Ag2TaAsO6 (R-3, #148)
functional: PBE
formation energy: -1.3 eV/atom

Mo4S3Te5 (Cm)
functional: rev-vdW-DF2
formation energy: -0.5 eV/atom

Sr2HfMnO6 (P4/mmm, #123), Pmmm prior to relaxation
functional: PBEsol
formation energy: -2.8 eV/atom

Sr2RuTaO6 (P4/mmm, #123)
functional: LAK
remark: doubtful: it includes the strain energy of another functional's geometry
formation energy: -2.8 eV/atom

La2NiZnSe6 (R-3)
functional: LAK
remark: doubtful: it includes the strain energy of another functional's geometry
formation energy: -1.2 eV/atom

Sr2InPO6 (P4/mmm, #123)
functional: AM05
remark: doubtful: it includes the strain energy of another functional's geometry
formation energy: -2.1 eV/atom

ZnGeO3 (R3m, #160)
functional: PBE+D3(BJ)
formation energy: -1.3 eV/atom

FeB-type LaSi (Pnma, #62)
functional: r2SCAN+rVV10
remark: doubtful: it includes the strain energy of another functional's geometry
formation energy: -0.8 eV/atom
lab value: formation enthalpy -130 kJ/mol (298 K)

ZrTiSiGe (Pmmm)
functional: PW91
remark: doubtful: it includes the strain energy of another functional's geometry
formation energy: -0.5 eV/atom

RbCdCl3 (P63mc, #186)
functional: r²SCAN
formation energy: -1.7 eV/atom
lab value: RbCdCl3 (Pnma): formation enthalpy -856.3 kJ/mol (by solution calorimetry)

HfNiGeSi (Pm, #6)
functional: PBEsol
remark: doubtful: it includes the strain energy of another functional's geometry
formation energy: -0.4 eV/atom

BaSrZr2O6 (Amm2, #38), initial space group Cm
functional: r²SCAN
remark: doubtful: it includes the strain energy of another functional's geometry
formation energy: -3.6 eV/atom

TiFeGe (Ima2)
functional: PBE
formation energy: -0.5 eV/atom

TiSi2O6 (C2, #5)
functional: SevenNet-l3i5 (machine-learned potential)
formation energy: -2.9 eV/atom

TiNbAs2Cl2 (P2/m)
functional: SevenNet-l3i5 (machine-learned potential)
formation energy: -0.8 eV/atom

VZrS2Se2 (P3m1)
functional: PBE+D3(BJ)
formation energy: -1.1 eV/atom